We ran GGA-PBEsol on the (100) facet of MgNiSi in P4/nmm (5.8 Å thin film) (remark: doubtful) and found that its DOS near E_F (about ±0.2 eV) is 0.582 states/eV per atom.
We ran HSE on the (110) facet of CaHf4Zn5 in P4/mmm (9.4 Å thin film) and found that its E_vac − E_F is 3.92 eV.
We ran HSE on Ag substituting for Cu in ZrRhCuSi2 in I-4m2 (1 in 5) and found that its DOS near E_F (about ±0.4 eV) is 0.352 states/eV per atom.
We ran HSE on the (0001) facet of Co in P6/mmm (8.8 Å thin film) (remark: doubtful: it includes the strain energy of another functional's geometry) and found that its surface energy γ is 1.35 J/m2. Measurements on Co (Fm-3m) find a mean surface energy of 2.282 J/m² (high temperature, near melting point).
We ran BLYP on the neutral point defect Ni(Cu) (next to 4 Al, 6 Cu and 2 Ni) in NiCu5Al2 in P4/mmm (32 atoms per supercell) and found that its DOS near E_F (about ±0.4 eV) is 0.386 states/eV per atom.
When the point defect Ca(Mg) (site 2 of 2) in Mg2ZrFeRh4 in P4/mmm (on 1 of 8 sublattice sites) is calculated with GGA-PBEsol, the DOS near E_F (about ±0.4 eV) is 0.402 states/eV per atom, the DOS spin polarization near E_F is -16.65 %, the net spin magnetic moment per cell is 16.97 μ_B and the largest on-site spin moment is 3.262 μ_B.
When the neutral point defect v(Br) in VBr2I in Cmcm (32 atoms per supercell) is calculated with r²SCAN+D3(BJ), the mean outward displacement of first-shell atoms from the defect site is 0.322 angstrom and the maximum host-atom displacement is 0.326 angstrom.
When the (10-10) facet of wurtzite InN in P63mc (9.2 Å thin film) is calculated with HSE, the calculated smallest direct gap is 0.996 eV. In the lab, bulk InN (P63mc) shows a band gap of 0.7 eV (300 K, direct).
When the (100) facet of LaCu2GaGe in P4/nmm (8.4 Å thin film) is calculated with r²SCAN+SOC (remark: doubtful: it includes the strain energy of another functional's geometry), the surface energy γ is 1.38 J/m2.
We ran r²SCAN on Co substituting for Cr in CrRh2Sn in P4/mmm (1 in 8) and found that its DOS near E_F (about ±0.4 eV) is 0.610 states/eV per atom, its DOS spin polarization near E_F is 41.15 %, its net spin magnetic moment per cell is 27.94 μ_B and its largest on-site spin moment is 3.512 μ_B.
When the neutral point defect Ca(i) in Ca3La2 in R-3m (in the calcium-rich limit, using a cell of 35 atoms) is calculated with r²SCAN, the formation enthalpy is 1.86 eV.
When parkerite-type Rh3Bi2Se2 is calculated with r²SCAN+SOC, the DOS near E_F (about ±0.4 eV) is 0.512 states/eV per atom.
We ran r²SCAN+SOC on the (100) facet of Au3SnSb2 in I4/mmm (4.0 Å thin film) and found that its E_vac − E_F is 4.56 eV.
We ran N12 on the neutral point defect Al(Zn) in BaZn2Al in R-3m (32-atom cell, chemical potentials of the pure elements) (remark: doubtful: it includes the strain energy of another functional's geometry) and found that its formation enthalpy is 0.10 eV.
When SnGe3Te4 in Pm is calculated with LDA, the calculated largest energy gap near the Fermi level is 0.342 eV and the calculated ε(lowest unoccupied) − ε(highest occupied) is 0.342 eV.
We ran r²SCAN+SOC on Ba substituting for Cs (next to 2 Br, 3 Cl and 1 H) in Cs4HCl2Br in P2/m (1 in 16) and found that its calculated largest energy gap near the Fermi level is 3.422 eV and its calculated ε(lowest unoccupied) − ε(highest occupied) is 0.000 eV.
When V4Ni5 in I4/mmm is calculated with GGA-PBEsol, the DOS near E_F (about ±0.4 eV) is 1.174 states/eV per atom.
When TiMoSi4 in C2/m is calculated with r²SCAN-L, the DOS near E_F (about ±0.4 eV) is 0.460 states/eV per atom.
When Mg7Sn in I4/mmm is calculated with vdW-DF-cx, the DOS near E_F (about ±0.2 eV) is 0.370 states/eV per atom.
We ran HSE on a (100) surface slab of InGa3 (approximately 8 Å in thickness, {110}-oriented with respect to the parent tetragonal axes) and found that its DOS near E_F (about ±0.2 eV) is 0.319 states/eV per atom.
We ran PET-MAD-S 1.6+D3(BJ) (machine-learned potential) on the (100) surface of K2PtH4 in P42/mnm (8.3 Å film) and found that its surface energy γ is 0.35 J/m2.
We ran HSE on a two-dimensional crystal of Mg2CoBr6 in P-31m (2 monolayers) and found that its largest on-site spin moment is 2.661 μ_B.
When SrHgO2 in R-3m is calculated with GGA-PBEsol, the mean atomic volume is 19.9 Å^3/atom. When SrHgO2 (P3221) is measured, the volume is 20.14 Å³/atom (diffraction).
We ran SCAN+rVV10 on TiMoAuAl in Pmmm and found that its DOS near E_F (about ±0.4 eV) is 0.620 states/eV per atom.
We ran MACE-MPA-0 (machine-learned potential) on BiSb6As in R3m and found that its Hill shear modulus is 12.51 GPa, its Young's modulus E in the Hill approximation is 33.33 GPa, its highest phonon frequency at q = 0 for the cell used in the calculation is 168.9 1/cm, its enthalpy of mixing ΔH_mix from the R-3m end members BiSb3 and Sb3As is 11.87 meV atom⁻¹, its ν_H is 0.332 and its v_L (polycrystal) is 2.745 km/s.
When the (010) facet of K2CdO2 in Pbcn (6.1 Å thin film) is calculated with r²SCAN (remark: doubtful: the cells may differ in a second way, such as a distortion that only some of them made, so their differences needn't come from the stated change), the valence band maximum below the vacuum level is 2.56 eV.
When KInSbH in R3m is calculated with LDA, the effective mass of electrons is 0.05 m₀.
We ran LDA (VWN) on Ba substituting for Rb in RbAuTe in P63/mmc (1 in 8) and found that its calculated ε(lowest unoccupied) − ε(highest occupied) is 0.000 eV.
We ran optB88-vdW on Ta2Sn in I4/mmm and found that its DOS near E_F (about ±0.4 eV) is 0.494 states/eV per atom.
When W substituting for Ta in TaCoSi in F-43m (1 in 8) is calculated with GGA-PBEsol, the calculated largest energy gap near the Fermi level is 1.054 eV and the calculated ε(lowest unoccupied) − ε(highest occupied) is 0.000 eV.
When B substituting for C in Hf3AlCN in P-3m1 (1 in 8) is calculated with SG4 (remark: doubtful: the average over energy may be far from the value at the Fermi level itself, and can even change the other way), the DOS near E_F (about ±0.4 eV) is 0.358 states/eV per atom.
When the neutral point defect V(Mg) (next to 4 S) in Mg3Cd3S5Te in Cm (36 atoms per supercell) is calculated with LDA (remark: doubtful: the moment doesn't fit the electron count, so bands are partly filled on this k-mesh), the net spin magnetic moment per cell is 0.923 μ_B and the largest on-site spin moment is 0.174 μ_B.